Simulation summary

| compound | space group | system | method | cell volume per atom [A^3/atom] | experiment |
|---|---|---|---|---|---|
| Cu$_2$InAlSe$_4$ | I$\bar{4}$2m, #121 | - | HSE06 hybrid DFT | 23.3 | - |
| rhombohedral BaTiO$_3$ | - | +3% isotropic strain within the (10$\bar{1}$0) plane | PET-OMat-S (machine-learned potential) | 14.1 | unstrained BaTiO3 (R3m): volume = 12.84 Å³/atom (diffraction) |
| tetradymite-type Bi$_2$Se$_2$Te | - | - | PET-OMat-S+D3(BJ) (machine-learned potential) | 30.1 | volume = 29.43 Å³/atom (diffraction) |
| Pb$_2$ZnSSe$_2$ | Imm2, #44 | - | r2SCAN meta-GGA | 24.9 | - |
| InGa$_5$As$_6$ | P31m, #157 | - | PET-OMat-S (machine-learned potential) | 24.7 | - |
| CuAgB2O4 | C2 | - | HSE06+D3 | 11.8 | - |
| CeZn$_2$GaAl | Imm2, #44 | - | PET-OMat-S (machine-learned potential) | 19.2 | - |
| ordered BaS$_{0.25}$Se$_{0.75}$ | Cmmm, #65 | -2.4% isotropic strain within the (100) plane | r²SCAN+SOC | 34.7 | - |